DFT results

We ran DFT (PBE) on FeTeS in #31 and found that its theoretical band-gap energy is 0.31 eV. When a sheet of MoSTe is calculated with HSE06 hybrid DFT, the theoretical band-gap energy is 1.69 eV. We ran DFT (PBE) on ordered Hf0.5Ti0.5O2 in #119 ((1,1) superlattice) and found that its theoretical band-gap energy is 2.28 eV. In the lab, Hf0.5Ti0.5O2 (orthorhombic, Pbcn) shows an optical gap of 3.42 eV (film, annealed, indirect allowed transition, XPS Hf:Ti 0.38:0.62, optical absorption). We ran HSE06@PBE on Zr2SrBaO6 in #225 and found that its theoretical band-gap energy is 5.14 eV. We ran GLLB-SC on ordered W0.5Mo0.5S2 in #187 and found that its theoretical band-gap energy is 1.26 eV. In experiments on W0.5Mo0.5S2 (alloy, P63/mmc), the band gap is 1.4 eV (photoluminescence at ambient conditions). When a sheet of InGaTe2 (two layers, turned 180°, Te over Ga) is calculated with HSE06@PBE, the theoretical band-gap energy is 1.28 eV. We ran HSE06@PBE on Zr2GeSiO8 in #82 and found that its theoretical band-gap energy is 6.19 eV. When Sn2S2SeTe in #6 is calculated with DFT (PBEsol), the theoretical band-gap energy is 0.00 eV.